Calculated properties

In$_2$O$_3$ (indium(III) oxide), (0001) thin film, around 10 Å in thickness | PBE | calculated band gap: 1.51 eV
Ru2CuAg (P2/m) | PBEsol | density: 11.29 g/cm³ | mean distance to the nearest neighbour: 2.649 Å | mean distance from Cu to its 12 nearest neighbours: 2.688 Å | mean distance from Ag to its 12 nearest neighbours: 2.688 Å
Ge5SiN8 (Pm), neutral Ge vacancy (site 1 of 5), 28-atom cell | r²SCAN | net spin moment of the cell: 4 μB | largest spin moment on one atom: 0.680 μB
N-melilite (Y$_2$Si$_3$N$_4$O$_3$), (100)-oriented surface, d$_{slab}$ = 7.6 Å | PBE0@PBE | electron affinity: 2.23 eV
VTa (Cmmm, #65), (100)-oriented surface, d$_{slab}$ = 4.8 Å | PBEsol (remark: doubtful: it includes the strain energy of another functional's geometry) | surface energy: 2.61 J/m²
Co2PtNi2 (R3m), (11-20) surface, 7.7 Å film | PBEsol | density of states within about 0.2 eV of the Fermi level: 1.335 states/eV per atom | spin polarisation near the Fermi level: -70.92 % | largest spin moment on one atom: 1.953 μB
cubic SrF2 (Fm-3m), (111) surface, 10.1 Å film | HSE06@PBE | calculated smallest direct gap: 8.377 eV
4H-copper (P6$_3$/mmc, #194), (10$\bar{1}$0)-oriented surface, d$_{slab}$ = 4.5 Å | PBE | calculated band gap: 0.00 eV [experimental value: bulk Cu (Fm-3m): band gap 0 eV (a metal, no gap)]
Mo$_2$WNb$_2$ (Fmm2, #42), (010)-oriented surface, d$_{slab}$ = 6.8 Å | PBE | density of states within about 0.2 eV of the Fermi level: 1.012 states/eV per atom
2H-tin(IV) sulfide (P$\bar{3}$m1, #164), two-dimensional crystal, 3-layer | revTPSS | ionization potential: 6.74 eV [experimental value: SnS2 (P-3m1): ionisation energy 6.54 eV]
ZrHf$_3$Si$_4$Se$_2$S$_2$ (Cm, #8), V$_\text{Hf}^{0}$ center (next to 4 S, 1 Se and 4 Si), relative to the pure elements, supercell of 48 atoms | PBEsol (remark: doubtful) | defect formation energy: 5.04 eV
Rb$_2$CO$_3$ (rubidium carbonate) (P6$_3$/mcm, #193) | PBEsol | energy of formation: -1.75 eV per atom [experimental value: Rb2CO3 (P21/c): formation enthalpy -1136 kJ/mol (298 K)]
HfTiSiGe (P1), neutral Ge vacancy (next to 3 Hf, 2 Si and 4 Ti), 32-atom cell | PBE | density of states within about 0.4 eV of the Fermi level: 0.495 states/eV per atom
Janus SnSSe, two-dimensional crystal, 3-layer | LDA (remark: doubtful) | ionization potential: 5.82 eV
Sn$_2$CuPt (Pnnm, #58), (010)-oriented surface, d$_{slab}$ = 3.5 Å | PBEsol | work function: 4.40 eV
AuPd$_2$Pt$_{12}$ (C2/m, #12) | PBEsol (remark: doubtful) | density of states within about 0.4 eV of the Fermi level: 1.474 states/eV per atom
GaAsP2 (Cm), sheet, 2 layers | PBE+D3(BJ) | cleavage energy: 0.99 J/m²
CdMgNa$_4$Cl$_8$ (P2/m, #10) | PBEsol | mean electron mass: 0.47 electron masses
TiTa$_3$C$_4$ (Pm$\bar{3}$m, #221), Nb$_\text{Ti}$ center, 1 of 4 replaced | PET-OMat-S (machine-learned potential) | substitution energy: 0.99 eV
Nb$_2$VCN$_2$ (P$\bar{6}$m2, #187) | r²SCAN | density of states within about 0.4 eV of the Fermi level: 0.412 states/eV per atom
Mo (molybdenum) | LDA | density of states within about 0.4 eV of the Fermi level: 0.634 states/eV per atom
SrAl2Si2 (P-3m1) | PW91 (remark: doubtful: it includes the strain energy of another functional's geometry) | energy of formation: -0.36 eV per atom
GeP (germanium phosphide), two-dimensional crystal | HSE06 | electron affinity: 3.74 eV
InSbSe$_3$ (R3m, #160), two-dimensional crystal, 1-layer slab | PBEsol+D3(BJ) | cleavage energy: 0.64 J/m²